Computed values

compound, symmetry, case, method, remark, result, measured
ordered Ba0.5Ca0.5TiO3, "P4/mmm, tetragonal", -, WC, -, computed minimum direct band gap 2.000 eV, -
Sr2HfTiO6, I4/m, -, PBEsol, -, length of lattice vector a 5.600 Å; lattice parameter c 8.042 Å; density 6.551 g/cm^3; mean nearest-neighbour distance 2.098 Å, -
BiS3Sb, "R3m, rhombohedral", -, rev-vdW-DF2, -, wavenumber of the lowest-lying optical phonon at the Brillouin zone centre (negative if imaginary) 47.49 cm⁻¹, -
HfO5Ti2, "Cm, monoclinic", -, r2SCAN, -, formation enthalpy -3.3 eV per atom, -
ordered PbZr0.5Ti0.5O3, "P4mm, tetragonal", -, SevenNet-l3i5 (machine-learned potential), -, formation enthalpy -2.4 eV per atom, -
BaDyO6SbSr, "F-43m, cubic", -, r²SCAN+D3(BJ), -, electronic density of states near the Fermi level (within about 0.2 eV) 0.670 states/eV per atom; spin polarization P close to the Fermi level -100 %; largest atomic spin magnetic moment 4.826 μB, -
C2NbY, "R-3m, rhombohedral", -, PBE, -, volume 13 Å³/atom, -
Cu5O8Zn3, "P4mm, tetragonal", -, PBE+D3(BJ), -, magnetic moment per atom 0.0 μB/atom, -
Br2ClCuNa2, "P3m1, trigonal", -, r²SCAN+D3(BJ), -, CBM effective mass 0.33 m_e, -
O4PbRu, "P-42_1m, tetragonal", "-3% biaxial strain in the (100) plane, other dimensions held", PBEsol, -, mean nearest-neighbour distance 1.954 Å; minimum distance from Ru to its nearest neighbors 1.915 Å; first-shell Ru bond distance (max.) 1.965 Å, -
BiRuAl2O6, R3, -, r2SCAN, -, magnetic moment per atom 0.1 μB/atom, -
ordered Sc0.5Ga0.5N, "P3m1, trigonal", at 3 GPa, RPBE, -, computed energy gap 2.1 eV, -
ZnZr2, "I4/mmm, tetragonal", -, MACE-MPA-0 (machine-learned potential), -, formation enthalpy -0.2 eV per atom, -
MoNi8V3, "C2/m, monoclinic", +3.6% shear strain between [001] and [010], PBEsol, -, mean nearest-neighbour distance 2.464 Å; minimum distance from Ni to its nearest neighbors 2.455 Å; first-shell Ni bond distance (max.) 2.576 Å, -
AlO3Y, "R-3c, rhombohedral", on the lattice of InAlO3, HSE06@PBE, -, computed energy gap 7.0 eV, -
Sn2Si2CGe3, Amm2, +1.5% uniaxial strain along [010], PBEsol, -, first-shell Sn bond distance (max.) 2.536 Å; mean strain normal to the load axis -0.601 %, -
S2SeZn3, "Cm, monoclinic", -, PBEsol, -, formation enthalpy -0.8 eV per atom, -
Ag3Sn4, "Amm2, orthorhombic", -, MS2, -, electronic density of states near the Fermi level (within about 0.2 eV) 0.358 states/eV per atom, -
SSeW, "P-3m1, trigonal", -, LDA, -, computed minimum direct band gap 1.692 eV, "SSeW (alloy, P63/mmc): optical gap = 1.77 eV (1 layer, micro-photoluminescence peak)"
MgCdZn2O4, P3m1, -1.5% biaxial strain in the (0001) plane, PBE+D3(BJ), -, computed energy gap 0.5 eV, -
GeIrPtSi, "Pm, monoclinic", -, SevenNet-l3i5 (machine-learned potential), -, wavenumber of the lowest-lying optical phonon at the Brillouin zone centre (negative if imaginary) 35.27 cm⁻¹, -
ordered In0.4Ga0.4Al0.2P, "R3m, rhombohedral", at 1.5 GPa, MACE-MPA-0 (machine-learned potential), -, volume 23 Å³/atom, -
AgNaO, "F-43m, cubic", -, SCAN, -, computed energy gap 0.0 eV, -
ordered ReSe0.5Te1.5, "P2_1/m, monoclinic", -, r2SCAN, doubtful: it includes the strain energy of another functional's geometry, formation enthalpy -0.1 eV per atom, -